DFT results

| Formula | Symmetry | Case | Theory | Remark | Result | observed |
|---|---|---|---|---|---|---|
| Li$_{7}$VAs$_{4}$ | #15 | tellurium-on-arsenic substitution (site 2 of 2), 1 out of 8 | PBEsol | - | lattice constant a 13.45 Å; lattice constant b 6.076 Å; lattice constant c 12.05 Å; mean distance from the doped site to its 8 nearest neighbours 2.741 Å; change in volume per atom 3.202 % | - |
| bcc tantalum metal(110) surface | - | film thickness 18.6 Å | WC | - | work function 4.83 eV | work function 4.8 eV (single crystal, (110) face, linear temperature fit extrapolated to 0 K, thermionic emission) |
| Ga7P4As2Sb | P1 | - | revPBE+D3(BJ) | - | theoretical widest gap near the Fermi level 0.885 eV; theoretical gap between filled and empty levels 0.885 eV | - |
| SrCaIr$_{2}$O$_{6}$ | #38 | - | PBEsol | doubtful: it includes the strain energy of another functional's geometry | energy of mixing from CaIrO3 and SrIrO3 in the Cmcm structure 3.650 meV/atom | - |
| InGaP$_{2}$ | #156 | - | HSE06 | - | theoretical smallest direct gap 1.302 eV | Ga0.5In0.5P (alloy, F-43m): band gap 1.9 eV (298 K, direct, disordered, lattice-matched to GaAs, spectroscopic ellipsometry) |
| cuprite (copper(I) oxide) | - | (111) slab, film thickness 5.0 Å | PBEsol | - | ionization potential 5.45 eV | ionisation energy 5.54 eV (cuprite, simple cubic, (111) face, 300 K, photoemission with 6 eV laser light) |
| SiGeN$_{2}$O | #4 | - | PBE | - | bulk modulus 98 GPa | - |
| trigonal HfTaS3Se | P3m1, No. 156 | neutral H in an interstitial position, supercell of 24 atoms | r2SCAN | - | density of states within about 0.4 eV of the Fermi level 0.296 states/eV per atom | - |
| TaNbBi2 | Imm2 | (010) surface, 3.9 Å film | PBE | - | theoretical band gap 0.00 eV | - |
| InGa$_{4}$As$_{5}$(100) surface | #44 | film thickness 6.2 Å | PBE | - | ionization potential 5.01 eV | - |
| CeS | Fm-3m | (110) surface, 9.9 Å film | PBEsol | - | theoretical band gap 0.00 eV | bulk CeS (cubic, Fm-3m): band gap 0 eV (metallic, no gap) |
| MgSnSe$_{2}$ | #123 | - | LDA | - | density of states within about 0.4 eV of the Fermi level 0.096 states/eV per atom | - |
| Pb$_{3}$S$_{2}$Se | #164 | antimony-on-sulfur substitution, 1 out of 8 | optB86b-vdW | doubtful: it includes the strain energy of another functional's geometry | substitution energy 2.26 eV | - |
| rhombohedral Sb2Se3 | R-3m | neutral Sb-on-Se antisite (6-fold site), 35-atom cell, Sb-rich | LDA | doubtful | formation energy 0.84 eV | - |
| RbKCu$_{2}$O$_{4}$ | #38 | - | PW91 | - | electron effective mass 1.36 m_e | - |
| KBiS2 | R-3m | (11-20) surface, 12.3 Å film | LAK | doubtful: it includes the strain energy of another functional's geometry | surface energy 0.33 J/m2 | - |
| chalcopyrite cadmium tin arsenide(110) surface | - | film thickness 6.5 Å | PBEsol | - | surface energy 0.57 J/m2 | - |
| TaVC$_{2}$(110) surface | #123 | film thickness 10.9 Å | rVV10 | doubtful: it includes the strain energy of another functional's geometry | surface energy 1.59 J/m2 | - |
| silicon dioxide (SiO$_{2}$) | #9 | (010) slab, film thickness 4.4 Å | HSE06@PBE | - | ionization potential 9.66 eV | SiO2 (amorphous): ionisation energy 9.4 eV |
| Pt3Ge | C2/m | - | PBE | doubtful | density of states within about 0.2 eV of the Fermi level 0.232 states/eV per atom | - |
| Si2GeO6 | C2 | neutral Si interstitial, 36-atom cell | HSE06@PBE | - | theoretical gap between filled and empty levels 2.958 eV | - |
| TiTaMo2 | Imm2 | (010) surface, 6.7 Å film | PBEsol | - | mean distance to the nearest neighbour 2.647 Å; distance between the film's outermost nuclei 4.348 Å; shortest distance between two atoms 2.596 Å | - |
| WMoN$_{2}$ | #194 | - | r²SCAN+SOC | - | density of states within about 0.4 eV of the Fermi level 0.379 states/eV per atom | - |
| CoNiAl2 | P4/mmm | - | LDA | doubtful | mean Fermi velocity 3.514 10⁵ m/s | - |
| Al$_{3}$In | #139 | - | PBE | - | volume 19.3 Å³/atom | - |
| MgTa2O6 | P42/mnm | (001) surface, 13.9 Å film | HSE06@PBE | - | electron affinity 4.07 eV | - |
| wurtzite GaP | P63mc | (10-10) surface, 10.0 Å film | PBE+D3 | - | electron affinity 3.63 eV | GaP (F-43m): electron affinity 4 eV (300 K) |
| potassium trisulfide (K$_{2}$S$_{3}$) | #36 | (100) slab, film thickness 3.6 Å | PBEsol | - | mean distance to the nearest neighbour 2.442 Å; distance between the film's outermost nuclei 3.315 Å; shortest distance between two atoms 2.068 Å | - |
| W$_{2}$MoS$_{3}$Se$_{3}$ | #8 | - | PBE+D3(BJ) | - | volume 18.7 Å³/atom | - |
| MnP-type zirconium monotelluride(100) surface | - | film thickness 7.4 Å | PBE | - | density of states within about 0.2 eV of the Fermi level 0.671 states/eV per atom | - |
| MgBi2O6 | Pmn21 | - | MACE-MPA-0 (machine-learned potential) | - | bulk modulus 83 GPa | - |
| NbSSe | R3m | P substituting for S, 25% P | GFN1-xTB (tight binding) | doubtful: it relaxed to a cell whose proportions differ from the given one's by over 8% | density of states within about 0.4 eV of the Fermi level 0.935 states/eV per atom | - |